* rhombohedral CaCrTiP$_3$O$_{12}$ (space group R3c): r2SCAN+U electrons per atom (filled shells, O 2p) 5.0, band centre from the valence band top (filled shells, O 2p) -3.55 eV
* HfTaC (space group Pnma): DFT-r2SCAN plasma frequency 3.84 eV, rms Fermi velocity 4.23 ×10⁵ m/s, resistivity times mean free path 15.0 ×10⁻¹⁶ Ω m², lowest plasma frequency 2.87 eV, highest plasma frequency 5.16 eV, resistivity times mean free path along best axis 8.92 ×10⁻¹⁶ Ω m²
* monoclinic CuPdY$_2$ (space group P2$_1$/m): DFT-r2SCAN reflectance (450 nm) 41 %, reflectance (550 nm) 53 %, reflectance (633 nm) 56 %, reflectance (650 nm) 57 %
* tetragonal Ir$_5$ScP (space group P4/mmm): DFT-r2SCAN nearest neighbours (Ir–P) 2.40 Å, nearest neighbours (Ir–Ir) 2.75 Å, nearest neighbours (Sc–Ir) 2.78 Å
* BaMg3 (space group Fm-3m): DFT-r2SCAN permittivity at 633 nm (ε1) -4.6, permittivity at 633 nm (ε2) 23
* monoclinic GaHf$_2$Ge (space group P2$_1$/m): DFT-r2SCAN colour CIELAB (L*) 74, colour CIELAB (a*) 1, colour CIELAB (b*) 1, colour CIELAB (C*) 1
* scheelite-type NH$_4$TcO$_4$: r2SCAN+rVV10 volume 10 Å³ per atom; vs observed: volume = 11.05 Å³/atom (diffraction)
* monoclinic SnPd$_8$Sb$_2$ (space group C2/m): DFT-r2SCAN states at Fermi level with spin-orbit coupling 0.37 per eV per atom
* La3Rh2PtIn3 (space group P-62m): DFT-r2SCAN colour CIELAB (L*) 77, colour CIELAB (a*) -2, colour CIELAB (b*) 1, colour CIELAB (C*) 3
* CsBaF3 (space group C2/c): DFT-r2SCAN electron density of states mass 0.51 m_e, effective density of conduction states at 300 K 9.1e+18 per cm³, distance to the next conduction band 0.94 eV, hole mass 3.4 m_e, hole density of states mass 8.4 m_e, effective density of valence states at 300 K 6.1e+20 per cm³
* rhombohedral RhMn$_3$Li$_3$S$_8$ (space group R$\bar{3}$m): DFT-r2SCAN nearest neighbours (Rh–S) 2.38 Å, nearest neighbours (Mn–S) 2.42 Å, nearest neighbours (Li–S) 2.61 Å
* CsAgO2 (space group Cmcm): DFT-r2SCAN field gradient Vzz (O) -13.2 ×10²¹ V/m², field gradient's asymmetry (O) 0.16, quadrupole coupling size (O) 8.19 MHz, highest NQR line (O) 2.45 MHz
* hexagonal InAg$_3$Mg$_5$ (space group P6$_3$/mcm): DFT-r2SCAN unscreened plasma energy of free electrons 6.08 eV, least unscreened plasma energy over polarisations 5.94 eV, lowest plasmon 10.05 eV, plasmonic quality −ε1/ε2 at 633 nm 1.6, sunlight absorbed by an opaque piece 17 %, daylight through a 10 nm film 21 %
* hexagonal Ru$_3$Mg$_3$Ge$_2$Si (space group P$\bar{6}$2m): DFT-r2SCAN states at the Fermi level 0.40 per eV per atom
* cubic PtNi$_5$Se$_8$ (space group F$\bar{4}$3m): DFT-r2SCAN sizes of spin moments (with spin-orbit coupling, Ni) 0.36 μB, net spin moment (with spin-orbit coupling) 0.85 μB per formula unit
* tetragonal AgPd$_3$Sr$_2$As$_4$ (space group P$\bar{4}$m2): DFT-r2SCAN wavelength (dip in reflectance) 440 nm, reflectance (dip in reflectance) 21 %
* monoclinic Pd$_2$Hf$_3$Si$_4$ (space group C2/m): DFT-r2SCAN states at the Fermi level per eV per atom of its element (Hf 5d) 0.70, states at the Fermi level per eV per atom of its element (Pd 4d) 0.16, states at the Fermi level per eV per atom of its element (Si 3p) 0.11
* monoclinic C$_6$H$_{12}$O$_4$ (space group P2/c): r2SCAN+rVV10 mean Bader basin volume (C) 8.3 Å³, mean Bader basin volume (H) 6.2 Å³, mean Bader basin volume (O) 11.9 Å³
* triclinic Sn$_5$Ni$_{10}$P$_3$ (space group P$\bar{1}$): DFT-r2SCAN states at the Fermi level per eV per atom of its element (Ni 3d) 0.40, states at the Fermi level per eV per atom of its element (Sn 5s) 0.062, states at the Fermi level per eV per atom of its element (Sn 5p) 0.28, states at the Fermi level per eV per atom of its element (P 3p) 0.27
* Ag₂Cl₈RbTe (space group P1̄, No. 2): r2SCAN+rVV10 shifted to the HSE06 gap electronic permittivity 46.2, refractive index at 589 nm 2.02, birefringence at long wavelengths 8.901, birefringence at 589 nm 0.305, onset of direct absorption at 1 per μm 0.24 eV, calculated onset above band gap 0.00 eV
* orthorhombic CoP$_3$O$_9$ (space group P2$_1$2$_1$2$_1$): r2SCAN+U volume 12 Å³ per atom
* RhPd2Sn4 (space group C2/m): DFT-r2SCAN interband ε2 (0.5 eV) 76, interband ε2 (0.75 eV) 50, interband ε2 (1 eV) 42, interband ε2 (1.25 eV) 33, interband ε2 (1.5 eV) 26, interband ε2 (2 eV) 18
* cubic HgEu$_3$O (space group Pm$\bar{3}$m): r2SCAN+rVV10 states at the Fermi level per eV per atom of its element (Eu 5d) 0.79, states at the Fermi level per eV per atom of its element (Eu 4f) 1.04, states at the Fermi level per eV per atom of its element (Hg 5d) 0.027, states at the Fermi level per eV per atom of its element (O 2p) 0.043
* trigonal W$_2$VTe$_2$Se$_4$ (space group P3m1): r2SCAN+rVV10 nearest neighbours (W–Se) 2.55 Å, nearest neighbours (V–Te) 2.66 Å